| Crystal | Space group | Method | Formation energy from the elements [eV atom⁻¹] | lab value |
|---|---|---|---|---|
| monoclinic Cu2 O5 S1 | C2/m, no. 12 | SCAN | -1.14 | formation enthalpy -223.8 kcal/mol (single crystal, 298 K) |
| Heusler Ni₂VSn | Fm3̄m, no. 225 | BEEF-vdW, with its ensemble's spread | -0.11 | - |
| tetragonal TlInTe2 | I4/mcm | optB88-vdW | -0.37 | - |
| rhombohedral O12 P3 Rb1 Ti2 | R3̄c, no. 167 | PBE0 | -2.71 | - |
| orthorhombic Gd1 Pt1 | Pnma, no. 62 | PBE+D3 | -1.19 | formation enthalpy -218.6 kJ/mol (powder, direct synthesis calorimetry) |
| orthorhombic GeS | Pnma | PBE0 | -0.24 | formation enthalpy -69 kJ/mol (298 K) |
| orthorhombic Se5 Th2 | Pbcn, no. 60 | DFT (PBEsol) | -1.58 | - |
| nichromite (NiCr₂O₄) | - | BLYP | -1.75 | formation enthalpy -1375.7 kJ/mol, or -2.0369 eV/atom (cubic, 298 K) |
| orthorhombic Fe1 La4 S10 Sb2 | Pbcm, no. 57 | PBE+D3 | -1.51 | - |
| calomel (HgCl) | - | revPBE+D3 | -0.63 | formation enthalpy -264.9 kJ/mol for Hg2Cl2 (calomel, 298.15 K) |
| hexagonal Ce₂O₃ | - | r2SCAN+D3 | -3.64 | formation enthalpy -1796.2 kJ/mol (298 K) |
| tetragonal Ba1 Cu1 F1 S1 | P4/nmm, no. 129 | r2SCAN-L | -2.19 | - |